DFT results

Crystal	Symmetry	System	Theory	Remark	Result	experiment
HfZrSnSe6	P312	-1% biaxial strain in the (0001) plane	r2SCAN+D3(BJ)	-	volume 25.7 Å³/atom	-
HfTi2C3	P-3m1	-	optPBE-vdW	-	density of states within about 0.4 eV of the Fermi level 0.151 states/eV per atom	-
Cd3MgSTe3	P3m1	-	r2SCAN	-	volume 32.3 Å³/atom	-
ordered AuPSe1.5S0.5	P1, triclinic	-	HSE06+D3(BJ)	-	volume 21.7 Å³/atom	-
Pd2PtMg	P4/mmm, tetragonal	-	PET-OMat-S (machine-learned potential)	-	energy of formation -0.52 eV/atom	-
CoTaGe	P4/nmm, tetragonal	-	BEEF-vdW	-	energy of formation -0.32 eV/atom	-
A15 PtNb3	-	-	rSCAN	-	density of states within about 0.2 eV of the Fermi level 1.267 states/eV per atom	-
CuAu-ordered CuInS2	P-4m2	-1.5% biaxial strain in the (110) plane	SevenNet-l3i5+D3(BJ) (machine-learned potential)	without LO-TO splitting	top optical phonon 309 cm-1	unstrained CuInS2 (I-42d): highest zone-centre phonon 328 cm⁻¹ (infrared spectroscopy)
CuV2CS2	P3m1, trigonal	-	r2SCAN	-	calculated band gap 0.00 eV	-
ordered Cs0.25Rb0.25Li0.5I	Imm2, orthorhombic	-	r2SCAN	-	mean distance from Rb to its 16 nearest neighbours 4.317 Å	-
ordered InSe0.75S0.25	R3m, rhombohedral	-	LDA	-	calculated band gap 0.31 eV	-
ordered EuRh2As0.5P1.5	Amm2, orthorhombic	-	PBEsol+SOC	-	largest spin moment on one atom 6.376 μB; largest orbital moment on one atom, in size 0.421 μB	-
VHfS2Se2	C2/m, monoclinic	-	TM	-	density of states within about 0.2 eV of the Fermi level 0.388 states/eV per atom; spin polarisation near the Fermi level 80.38 %; largest spin moment on one atom 1.202 μB	-
Sc3RbK2Se6	Cm, monoclinic	-	r2SCAN	-	lowest optical phonon at the zone centre (negative if imaginary) 78.89 cm⁻¹; mean electronic relative permittivity 5.725; long-wavelength refractive index (mean over directions) 2.393	-
cesium zirconium chloride	P-3m1, trigonal	+1.5% uniaxial strain along [1-100]	r2SCAN+D3(BJ)+SOC	-	volume 30.6 Å³/atom	unstrained Cs2ZrCl6 (Fm-3m): volume 31.50 Å³/atom (diffraction)
PdRhO2 delafossite	-	-3% uniaxial strain along [11-20]	OFR2	-	volume 11.8 Å³/atom	-
PtNi3Ta6	Amm2, orthorhombic	-	PBEsol	doubtful: it relaxed to a cell whose proportions differ from the given one's by over 8%	calculated band gap 0.00 eV	-
Ac3H3I2ClBr3	Cm, monoclinic	-	HSE06+D3(BJ)	-	calculated band gap 4.89 eV	-
Ti6C3N2	C2/m, monoclinic	-	r2SCAN+SOC	-	energy of formation -1.42 eV/atom	-
Rh2LaB2P	I4/mmm, tetragonal	-	HSE06	-	elastic constant C33 200.1 GPa; elastic constant C44 7.28 GPa; Poisson's ratio (Hill average) 0.370	-
zinc-blende gallium nitride	-	-1% biaxial strain in the (110) plane	PBEsol on HSE06 bands+SOC	-	electron mobility at 300 K (mean over directions) 2063 cm²/(V s); electron mobility at 300 K (in the strained plane, on average) 2030 cm²/(V s); electron mobility at 300 K (normal to the strained plane) 2129 cm²/(V s); hole mobility at 300 K (mean over directions) 114.5 cm²/(V s); hole mobility at 300 K (in the strained plane, on average) 145.6 cm²/(V s); hole mobility at 300 K (normal to the strained plane) 52.17 cm²/(V s)	GaN (zincblende, F-43m): hole mobility 40 cm²/(V s) (8e+16 carriers per cm³, p-type, highest measured); unstrained GaN (β, F-43m): electron mobility 760 cm²/(V s) (300 K, Hall mobility, relatively pure samples)
AlGa2As3	P6_3mc, hexagonal	-	r2SCAN	-	lowest optical phonon at the zone centre (negative if imaginary) 39.35 cm⁻¹; mean lattice thermal conductivity at 300 K 36.32 W/(m K); lattice thermal conductivity across the c axis at 300 K 41.13 W/(m K); lattice thermal conductivity along the c axis at 300 K 26.70 W/(m K); mean lattice thermal conductivity at 300 K with a single isotope of each element 36.96 W/(m K)	-
SrZrCu2Zn2	P-3m1	-	GAM	-	density of states within about 0.2 eV of the Fermi level 0.679 states/eV per atom	-
V2TaS6	R-3, rhombohedral	-	rVV10	-	volume 18.8 Å³/atom	-
Au2V	I4/mmm, tetragonal	-	LDA	not the ground state	energy of formation 0.02 eV/atom	-
MgHf3N4	Pm-3m	-	HSE06	-	density of states within about 0.2 eV of the Fermi level 0.126 states/eV per atom	-
AlB2-type calcium disilicide	-	at 10 GPa	WC	-	density of states within about 0.2 eV of the Fermi level 0.459 states/eV per atom; mean Fermi velocity 6.331 10⁵ m/s	-
AgPF4	P4/mmm	-	r2SCAN	-	density 4.774 g/cm³; mean distance to the nearest neighbour 2.204 Å; lattice constant a 3.561 Å; lattice constant c 5.893 Å; mean distance from the P site to its 8 nearest neighbours 2.145 Å	-
Y3NbO7	Cmcm	-	HSE06	-	calculated band gap 4.46 eV	-
GaCuC4N4	P-43m, cubic	-	PET-OMAD-S (machine-learned potential)	-	energy of formation 0.36 eV/atom	-
SnAl2ZnO6	P-3m1, trigonal	-	PBE0	-	calculated band gap 1.27 eV	-
YCsS2	P6_3/mmc, hexagonal	-	HSE06	-	volume 29.0 Å³/atom	-